DFT results

compound; space group; case; method; remark; result; measured
Ge3SSe2; I4/mmm; -; optB88-vdW; doubtful: the gap is so narrow that the bands may be inverted; hole mass (harmonic mean over directions) 0.057 m_e; -
ZrSiO4; Ima2; -; PBEsol; -; "density 2.001 g/cm³; mean distance to the nearest neighbour 1.728 Å; lattice constant a 5.554 Å; lattice constant b 10.14 Å; lattice constant c 10.81 Å; mean distance from the Zr site to its 4 nearest neighbours 1.942 Å"; ZrSiO4 (zircon, I41/amd): density = 4.68 g/cm³ (298 K, approximate)
VSnS4; P2/m; +1.5% biaxial strain parallel to (100); HSE06; not the ground state; calculated band gap 0.00 eV; -
θ-TaN; P-6m2; -; SCAN; doubtful: it includes the strain energy of another functional's geometry; energy relative to the wurtzite structure -423.5 meV/atom; -
Th2AlAu3; P-6m2; -; r2SCAN+rVV10; -; density of states within about 0.2 eV of the Fermi level 0.811 states/eV per atom; -
Nb2Ru3Ag; R-3m; constrained to the Nb2Co3Ag lattice; PBE; -; "mean distance to the nearest neighbour 2.585 Å; mean distance from the Ru site to its 12 nearest neighbours 2.690 Å"; -
CdPbSTe; R3m; -; LDA; doubtful: the gap is so narrow that the bands may be crossed or inverted; calculated band gap 0.10 eV; -
MgCdZn4O6; P3m1; +1.5% [1-100] uniaxial strain; PBEsol; -; mean transverse strain -0.540 %; -
antifluorite K2PtCl6; -; -; PBEsol; -; static permittivity 8.4; -
thortveitite-type Mn2V2O7; -; +3% biaxial strain parallel to (100); PBE+U; -; "largest spin moment on one atom 4.646 μB; energy relative to the unstrained cell 7.442 meV/atom; mean in-plane stress, positive in tension 3.090 GPa"; unstrained Mn2V2O7 (alpha, triclinic, P-1): ordered moment = 5.19 μB (single crystal, for Mn, 4 K, single-crystal neutron diffraction refinement)
In4GaAlN6; P3m1; -; HSE06@PBE; -; calculated smallest direct gap 1.165 eV; -
Ag3Bi2AsSe6; P-3m1; -; PET-MAD-S 1.6 (machine-learned potential); -; energy of formation -0.23 eV per atom; -
SrCaTi2O6; Cmcm; ε_biax = +2% in the (001) plane, all other strains zero; PW91; doubtful; hole mass (harmonic mean over directions) 1.785 m_e; -
Pb2HfSnO6; I4mm; -; revTPSS; -; calculated band gap 2.41 eV; -
rhombohedral Sb; -; -1% biaxial strain parallel to (0001); r2SCAN+D3(BJ); doubtful; density of states within about 0.2 eV of the Fermi level 0.107 states/eV per atom; -
cubic Laves phase ZrMn2; -; -; PBEsol; -; net moment 0.47 μB per atom; -
CdMnTi2O6; R3; +0.75% biaxial strain parallel to (0001); PBE; -; net moment 0.50 μB per atom; -
C; R-3; -; non-SCC DFTB (tight binding); -; "shear modulus (Hill average) 417.8 GPa; Young's modulus (Hill average) 895.3 GPa; elastic constant C11 975.4 GPa; elastic constant C12 39.24 GPa; elastic constant C13 76.88 GPa"; C (diamond, Fd-3m): shear modulus = 535 GPa (isotropic average), Young's modulus = 1200 GPa (natural diamond)
MoReS2Se2; Cm; +3% biaxial strain parallel to (100); PBE+D3(BJ); -; "longest distance from Se to its first shell of neighbours 2.603 Å; strain normal to the (100) plane -2.383 %"; -
Ti2NbW3Al10; P4mm; +1.5% biaxial strain in the (110) plane; LDA; -; volume 15.3 Å³ per atom; -
HfMn6Sn6; P6/mmm; +0.75% biaxial strain parallel to (0001); PBE; -; "lattice constant a 5.434 Å; lattice constant c 8.935 Å; density 8.869 g/cm³; mean distance to the nearest neighbour 2.748 Å; shortest distance from Mn to its first shell of neighbours 2.710 Å; longest distance from Mn to its first shell of neighbours 2.811 Å"; unstrained HfMn6Sn6 (P6/mmm): a = 5.449, c = 8.977 Å (300 K, neutron powder diffraction)
CoPd2Ni3; Amm2; -2.4% biaxial strain in the (001) plane; EAM (force field); -; volume 12.3 Å³ per atom; -
CrB-type HfAl; Cmcm; at 20 gigapascals; PET-OMAD-S (machine-learned potential); -; volume 16.2 Å³ per atom; -
TaWGe2Si2; C2; -; PBE; -; volume 15.3 Å³ per atom; -
TiZn2; Fd-3m; initial space group Fd-3m; LDA; -; net moment 0.30 μB per atom; -
NaCl-type NaI; -; -; PBEsol; -; volume 32.9 Å³ per atom; volume = 33.90 Å³/atom (diffraction)
SnSi7; P3m1; +2% biaxial strain parallel to (0001); PET-MAD-S 1.6 (machine-learned potential); -; volume 22.5 Å³ per atom; -
wurtzite AlP; -; +3% strain along the [1-100] axis, no transverse cell relaxation; PBE; -; "lowest optical phonon at the zone centre (negative if imaginary) 106.9 cm⁻¹; mean electronic relative permittivity 8.238"; unstrained AlP (F-43m): electronic permittivity = 7.56
HfO2; P4_2/nmc; -; PBE; -; volume 11.3 Å³ per atom; HfO2 (P21/c): volume = 11.53 Å³/atom (diffraction)
InGa2AlSe6; R3; +0.8% biaxial strain parallel to (0001); PET-MAD-S 1.6 (machine-learned potential); -; "energy relative to the unstrained cell 1.295 meV/atom; mean in-plane stress, positive in tension 1.146 GPa"; -
LaGaO3; C2/m; -; PBEsol; -; bulk modulus 124 GPa; LaGaO3 (Pnma): bulk modulus = 172 GPa (isothermal equation of state from diffraction to 2.2 GPa)
antifluorite Mg2Pb; -; constrained to the Mg2Sn lattice; PET-OMat-S (machine-learned potential); -; "shear modulus (Hill average) 22.01 GPa; Young's modulus (Hill average) 56.96 GPa; elastic constant C11 71.35 GPa; elastic constant C12 33.52 GPa; elastic constant C44 24.34 GPa; Poisson's ratio (Hill average) 0.294"; unstrained Mg2Pb (Fm-3m): shear modulus = 28.4 GPa (Voigt average from measured stiffnesses), Young's modulus = 68.2 GPa, C11 = 71.7 GPa, C12 = 22.1 GPa, C44 = 30.9 GPa, Poisson's ratio = 0.21